First-principles data

La2MgO4 in #139; PBEsol; volume: 14 Å³/atom
In3AlN4 in P3m1; PBEsol; volume: 14 Å³/atom
ordered Ga0.75Al0.25N in #156, -0.8% uniaxial strain along [0001]; PET-OMAD-S (machine-learned potential); volume: 11 Å³/atom
rock-salt cesium hydride; rSCAN; volume: 32 Å³/atom; vs expt.: volume = 32.40 Å³/atom (diffraction)
PbSi5 in P3m1; RPBE; volume: 24 Å³/atom
Ta3Mo in #123, -1.5% biaxial strain in the (001) plane; EAM (force field); volume: 17 Å³/atom
InGa7Se7S in #156; r²SCAN+D3(BJ); volume: 25 Å³/atom
alpha-titanium nitride bromide, +0.75% biaxial strain in the (001) plane; PET-OMAD-S+D3(BJ) (machine-learned potential); volume: 17 Å³/atom; vs expt.: unstrained TiNBr (Pmmn): volume = 18.26 Å³/atom (diffraction)